Calculated properties

Compound & Symmetry & measured & Theory & Remark & Result \\
\hline
intermetallic VCo & #11 & - & CHGNet 0.3.0 (machine-learned potential) & - & V/N 11.9 Å3/atom \\
In$_{4}$Ga$_{2}$AlAsSb$_{6}$ & #8 & - & HSE06 & doubtful: it includes the strain energy of another functional's geometry & ΔH$_{mix}$ relative to Ga$_{6}$AlAsSb$_{6}$ (Imm2) and In$_{6}$AlAsSb$_{6}$ (Imm2) 6.156 meV per atom \\
spinel CdGa2O4 & Fd-3m & band gap = 3.5 eV (powder, diffuse reflectance) & HLE17 & - & calculated E$_{g}$ (direct) 2.870 eV \\
LaCoH6 & R-3m & - & r2SCAN & - & frequency of the lowest Γ-point optical mode (negative values denote imaginary frequencies) 98.06 1/cm; average ε$_{∞}$ 6.494; isotropically averaged refractive index n(λ → ∞) 2.548; refractive index difference n$_{e}$ − n$_{o}$ 0.053 \\